First-principles data

With PET-OMat-S (machine-learned potential), we obtain for trigonal Ti$_2$Nb$_3$VN$_6$ (space group P3m1, No. 156) (ε$_{biax}$ = +2% in the (0001) plane) an atomic volume of 10.3 Å³/atom.

With PBE+D3(BJ), we obtain for hexagonal AlB$_3$P$_4$ (space group P-6m2, No. 187) an atomic volume of 17.7 Å³/atom.

With SevenNet-0 (machine-learned potential), we obtain for monoclinic RhBi$_2$ (ε$_{biax}$ = -3% in the (001) plane) an atomic volume of 25.1 Å³/atom. Experimentally, unstrained RhBi2 (P21/c) has a volume of 24.14 Å³/atom (diffraction).

Calculations on hexagonal MnBi (space group P6$_3$/mmc, No. 194) with PBEsol yield an atomic volume of 21.8 Å³/atom. Experiment gives it a volume of 24.50 Å³/atom (diffraction).

Calculations on KCoO2 (space group Cmme) (+1% biaxial strain in the (001) plane) with LDA yield an atomic volume of 13.3 Å³/atom. In experiments on unstrained KCoO2 (P4/nmm), the volume is 14.36 Å³/atom (diffraction).

With PBE, we obtain for cubic Mo$_2$Cu (space group Fm-3m, No. 225) an atomic volume of 16.3 Å³/atom.

With LDA, we obtain for rhombohedral YSc$_3$InN$_5$ (space group R3m, No. 160) an atomic volume of 11.8 Å³/atom.

With rev-vdW-DF2, we obtain for trigonal Pb$_2$Sc$_2$Se$_5$ (space group P-3m1, No. 164) (P-3m1 atomic arrangement with 29% mixed pairs) an atomic volume of 26.4 Å³/atom.